First-principles data

Within r2SCAN+rVV10, wurtzite lithium bromide is found to have an atomic volume of 24.5 Å^3/atom. Experimentally, LiBr (Fm-3m) has a volume of 20.81 Å³/atom (diffraction).
Sc₄S (scandium sulfide) (space group #166) was studied in r²SCAN, where its mass density equals 3.08 g cm⁻³, its energy relative to competing phases equals 63 meV per atom, its cohesive energy equals 4.60 eV/atom and its total density of states (TDOS) at EF equals 0.71 per eV per atom.
LaHS (101̄1) (space group #194) was studied in r²SCAN, where its surface formation energy equals 0.91 J/m2.
α-LiNH2 (space group I-4) was studied in r2SCAN+D4, where its atomic volume equals 7.7 Å^3/atom. In experiments on LiNH2 (I-4), the volume is 8.13 Å³/atom (diffraction).
Ag₃AsSe₄ (space group #31) was studied in G0W0 from r2SCAN, with spin-orbit coupling where it matters, averaged at 300 K, over all directions, where its average electron effective mass (G0W0) equals 0.169 m₀.
Within r2SCAN+U, TiNbO4 (space group I41md) is found to have a formation energy from the elements of -3.11 eV/atom.
Within r²SCAN, SnGeSi2 (space group I-42d) is found to have a formation energy from the elements of 0.10 eV/atom.
Within r²SCAN, intermetallic Ti₃Co₅ (space group #65) is found to have a net spin moment of 0.64 μB/atom.
Ba2ZnGe2O7 (space group P-421m) was studied in r²SCAN, where its lattice thermal conductivity along the most conductive direction at 300 K (BTE, r2SCAN) equals 2.46 W/(m K).
Within r2SCAN+rVV10, Cu₃SbTe₄ (213) (space group #121) is found to have a surface formation energy of 0.46 J/m2.
zinc(II) sulfide (ZnS) (space group #180) was studied in HSE06+D3, where its computed smallest direct gap equals 3.09 eV, its mass density equals 4.68 g cm⁻³ and its energy relative to competing phases equals 157 meV per atom. Measurements on ZnS (cubic, F-43m) find a band gap of 3.8 eV (single crystal). Measurements on ZnS (phase not stated) find a density of 4.079 g/cm³ (300 K).
Within r²SCAN, Cu₂BeSiTe₄ (110) (space group #82) (remark: may be polar) is found to have a surface formation energy of 0.45 J/m2.
ZnIn₃AsSe₄ (space group #1) was studied in r2SCAN+rVV10, where its atomic volume equals 27.3 Å^3/atom.
Within r²SCAN, Rh₂UO₆ (rhodium uranium oxide) (space group #136) is found to have a lattice thermal conductivity κa at 300 K from r2SCAN BTE calculations of 21.03 W/(m K), a BTE-calculated b-direction phonon thermal conductivity κph at 300 K in r2SCAN of 21.03 W/(m K), a c-axis lattice thermal conductivity at 300 K from the Boltzmann transport equation with r2SCAN of 23.51 W/(m K), a mean free path above which phonons carry half of the heat at 300 K (Boltzmann transport, r²SCAN) of 78.6 nm, an isotopically pure average lattice thermal conductivity at 300 K (r2SCAN, BTE) of 21.93 W/(m K) and a Γ_4ph/Γ_total of heat-carrying phonons at 300 K (r2SCAN, BTE) of 2.8 %.
Within r²SCAN, kappa-Zr₉Mo₄B (202̄1) is found to have a surface formation energy of 2.11 J/m2.
La2NiGaSn5 (space group Amm2) was studied in r²SCAN, where its net spin moment equals 0.00 μB/atom.
Within r2SCAN+rVV10, the (021) surface plane of Sr₂Y₃Te₆ (strontium yttrium telluride) (space group #12) is found to have a WF of 3.11 eV.
Hf3SnC (space group Cmcm) was studied in r²SCAN, where its r2SCAN plasma frequency equals 3.89 eV, its r2SCAN square-wire resistivity ρ (w = 8 nm, T = 300 K) equals 24.9 μΩ-cm, its Ziman resistivity ρe-ph at T = 77 K (r²SCAN) equals 4.87 μΩ-cm, its Drude momentum relaxation time at T = 300 K calculated with r²SCAN equals 11.5 fs, its phonon-limited temperature coefficient of resistivity α (r2SCAN, 300 K) equals 0.371 % per K and its resistivity anisotropy ρ_max/ρ_min equals 3.69.
W₂GaC (tungsten gallium carbide) (space group #194) was studied in G0W0 from r2SCAN, where its τe at 2 eV (G₀W₀) equals 4.8 fs, its inelastic mean free path (IMFP) of 2 eV electrons from G₀W₀ equals 2.26 nm, its inelastic mean free path (IMFP) of 5 eV electrons from G₀W₀ equals 0.9 nm, its G0W0 hole lifetime at 2 eV equals 6.4 fs and its hole IMFP at 2 eV (G0W0) equals 2.9 nm.
Within HSE, Cs₂SnGe₃O₉ (space group #176) is found to have a computed bandgap of 4.70 eV.
Within r²SCAN, the (111) surface of Sr2Sn (space group Pnma) is found to have a surface formation energy of 0.60 J/m2.
ZnAlPS (space group #31) was studied in HSE, where its net spin moment equals 0.00 μB/atom.
Within a calculation of effective masses (r2SCAN on HSE06's structure, without spin-orbit coupling), MgHg2CdTe4 (space group I-42m) is found to have an electron density-of-states effective mass of 0.07 m₀, a hole DOS mass of 1.40 m₀, an average effective mass of holes of 0.61 m₀, a minimum energy separation to the next conduction band for states near the CBM of 2.02 eV, a smallest principal value of the conduction-band effective mass tensor of 0.08 m₀ and an effective electron mass mn* in the direction of largest mass of 0.09 m₀.
Within r²SCAN, Sr₂Ge₃O₈ (space group #12) is found to have a formation energy from the elements of -2.31 eV/atom.